{"formula": "Al4PAsSb2", "sg": "P-4m2", "xc": "DFT-PBEsol", "cell volume per atom [Å³ per atom]": 25.2}
{"formula": "ZrNiSn", "sg": "P63mc", "xc": "AM05", "cell volume per atom [Å³ per atom]": 17.9, "experiment": "ZrNiSn (F-43m): volume = 19.04 Å³/atom (diffraction)"}
{"formula": "GaMoO4F", "sg": "P4/nmm", "case": "at 4 GPa", "xc": "SOGGA", "cell volume per atom [Å³ per atom]": 12.6}
{"formula": "CrCu3Te2Se2", "sg": "Cmm2", "xc": "DFT-PBEsol", "cell volume per atom [Å³ per atom]": 22.7}
{"formula": "CaGa2O4", "sg": "Fd-3m", "xc": "WC", "cell volume per atom [Å³ per atom]": 11.8, "experiment": "CaGa2O4 (P21/c): volume = 13.29 Å³/atom (diffraction)"}
{"formula": "PdAuAgSn", "sg": "I-4m2", "xc": "PET-OMat-S (machine-learned potential)", "remark": "doubtful: it relaxed to a cell whose proportions differ from the given one's by over 8%", "cell volume per atom [Å³ per atom]": 18.4}
{"formula": "La2AsTe", "sg": "R-3m", "xc": "SG4", "cell volume per atom [Å³ per atom]": 30.3}
{"formula": "Li2Mg2SbBi", "sg": "P4mm", "xc": "DFT-HSE06", "cell volume per atom [Å³ per atom]": 24.6}
{"formula": "HfTiSe2Te2", "sg": "Pm", "case": "+1% biaxial strain in the (100) plane", "xc": "HSE06+D3(BJ)", "cell volume per atom [Å³ per atom]": 24.6}
{"formula": "Mg3Cu3In", "sg": "R-3m", "xc": "DFT-r2SCAN", "cell volume per atom [Å³ per atom]": 17.5}
{"formula": "Zr3Sc3Ru2Pd4", "sg": "I4/mmm", "xc": "SevenNet-l3i5 (machine-learned potential)", "cell volume per atom [Å³ per atom]": 18.2}
{"formula": "cubic perovskite CsMgCl3", "sg": "Pm-3m", "xc": "SevenNet-0 (machine-learned potential)", "cell volume per atom [Å³ per atom]": 27.2}
{"formula": "InAl4P5", "sg": "R3m", "xc": "DFT-r2SCAN", "cell volume per atom [Å³ per atom]": 21.5}
{"formula": "Nb2Rh4ZnHg", "sg": "Cmmm", "xc": "DFT-PBEsol", "cell volume per atom [Å³ per atom]": 15.0}
{"formula": "Zr4Nb4SiGe3", "sg": "I4mm", "xc": "DFT-HSE06", "cell volume per atom [Å³ per atom]": 18.4}
{"formula": "Nb4ZnSiC2", "sg": "P-6m2", "xc": "HSEsol", "cell volume per atom [Å³ per atom]": 13.9}
{"formula": "La4Cu3Ge", "sg": "Pmm2", "xc": "DFT-HSE06", "cell volume per atom [Å³ per atom]": 26.0}
{"formula": "AgCuIn2S2Te2", "sg": "C2", "xc": "DFT-HSE06", "cell volume per atom [Å³ per atom]": 27.4}
{"formula": "YPtAuAg", "sg": "I-4m2", "xc": "DFT (LDA)", "cell volume per atom [Å³ per atom]": 17.7}
{"formula": "Ta3C2As", "sg": "P63/mmc", "xc": "PET-OMat-S (machine-learned potential)", "cell volume per atom [Å³ per atom]": 13.3}
{"formula": "Pb3SrTa2O9", "sg": "P63/m", "xc": "DFT-r2SCAN", "cell volume per atom [Å³ per atom]": 16.0}
{"formula": "orthorhombic YAlO3", "case": "-2.4% biaxial strain in the (001) plane", "xc": "mBEEF", "cell volume per atom [Å³ per atom]": 9.9, "experiment": "unstrained YAlO3 (P63/mmc): volume = 12.34 Å³/atom (diffraction)"}
{"formula": "Mg4GeSe5", "sg": "I4/m", "xc": "PET-OMAD-S (machine-learned potential)", "cell volume per atom [Å³ per atom]": 20.5}
{"formula": "TiTaMnRu", "sg": "Cmm2", "xc": "DFT-r2SCAN", "cell volume per atom [Å³ per atom]": 14.3}